DFT results

Ca2 O6 Ti1 V1 (P4/mmm, no. 123), P = 6 GPa / PBE / spin polarisation near the Fermi level: 39.89 %
Cs2 Cu1 F4 (I4/mmm, no. 139) / PBE / spin polarisation near the Fermi level: -99.55 % / largest spin moment on one atom: 0.712 μB
Cu1 Fe1 Mg14 O16 (P4/mmm, no. 123) / LDA (remark: doubtful) / spin polarisation near the Fermi level: -40.51 %
Ge1 Ni2 Ru1 (Fm-3m, no. 225) / PBE (remark: doubtful) / spin polarisation near the Fermi level: -14.66 % / largest spin moment on one atom: 0.279 μB
As2 Ba2 Mn3 O2 (I-4m2, no. 119), uniaxial strain ∥ [110]: -3% / PBE (remark: doubtful) / spin polarisation near the Fermi level: -43.69 %
Ba1 Nd1 O5 V2 (P4/mmm, no. 123) / r2SCAN+rVV10 / spin polarisation near the Fermi level: 78.79 % / largest spin moment on one atom: 2.799 μB
Cl4 Na2 Ni1 (I41/amd, no. 141), biaxial ε∥ = +4.5%, (001) plane / PBEsol (remark: doubtful) / spin polarisation near the Fermi level: -99.33 %
Mn1 Pt1 Sb1 (P42/mmc, no. 131) / SCAN / spin polarisation near the Fermi level: -14.52 % / largest spin moment on one atom: 4.218 μB; vs measured: Mn1 Pt1 Sb1 (F-43m): ordered moment 4.02 μB (for Mn, XMCD sum rules)
VSnS4, sheet / vdW-DF-cx (remark: doubtful) / spin polarisation near the Fermi level: 62.08 % / largest spin moment on one atom: 0.822 μB
MnSb (P63/mmc) / PBEsol / spin polarisation near the Fermi level: -17.83 % / largest spin moment on one atom: 2.878 μB; vs measured: ordered moment 3.3 μB (NiAs type, powder, for Mn, 293 K, magnetic form factor extrapolated to zero scattering vector, neutron diffraction)
Co1 Hf2 Mn1 (I4/mmm, no. 139) / r²SCAN / spin polarisation near the Fermi level: 35.14 % / largest spin moment on one atom: 0.870 μB
H6 Li1 Pb1 Ti1 (F-43m, no. 216), biaxial ε∥ = +1%, (001) plane / PBE (remark: doubtful) / spin polarisation near the Fermi level: 58.50 %
BaSrRu2O6 (P4/mmm), -1.5% biaxial strain in the (100) plane / PBEsol / spin polarisation near the Fermi level: 8.32 % / energy relative to the unstrained cell: 6.620 meV/atom / mean in-plane stress, positive in tension: -4.589 GPa
V3PdHg8 (P4/mmm), on the lattice of V3PdZn8 / PBE / spin polarisation near the Fermi level: 6.37 % / largest spin moment on one atom: 1.602 μB
Mn1 Ni6 Pt1 (Fm-3m, no. 225), uniaxial strain ∥ [001]: -0.75% / PBEsol (remark: doubtful) / spin polarisation near the Fermi level: -46.15 %
Mn3 O8 V1 (R-3m, no. 166), uniaxial strain ∥ [11-20]: +2.25% / LDA (remark: doubtful: the average over energy may be far from the value at the Fermi level itself, and can even change the other way) / spin polarisation near the Fermi level: 11.10 %